Calculated properties

Task: estimate the EAM (force field) result for Fe$_{2}$Co$_{3}$Cu$_{3}$ in P-4m2 (+1% uniaxial strain along [110]).
Answer: V/N 11.6 Å³/atom

Task: estimate the HSE03 result for Zr5Mo2 in I4/mmm.
Answer: V/N 20.8 Å³/atom

Task: estimate the DFT-HSE06 result for ZnMn$_{2}$TiO$_{6}$ in R3 (-1.5% biaxial strain in the (0001) plane).
Answer: V/N 10.1 Å³/atom

Task: estimate the DFT-r2SCAN result for FeGa$_{2}$Al$_{6}$ in P-62m (spins parallel) (remark: doubtful).
Answer: V/N 15.6 Å³/atom

Q: What does DFT-PBEsol give for Mn$_{2}$S$_{3}$ (manganese(III) sulfide) in R-3c (-0.5% biaxial strain in the (0001) plane)?
A: The V/N is 14.4 Å³/atom.

Q: What does rVV10 give for HfMnSe$_{4}$ in C2/m?
A: The V/N is 23.7 Å³/atom.

Task: estimate the DFT (LDA) result for CO$_{2}$ (carbon dioxide) in P4$_{2}$/mnm.
Answer: V/N 12.3 Å³/atom
Measurements on CO2 (Pa-3) find a volume of 14.82 Å³/atom (150 K, diffraction).

Q: What does AM05 give for BaAgCuSb$_{2}$ in P4/nmm?
A: The V/N is 24.2 Å³/atom.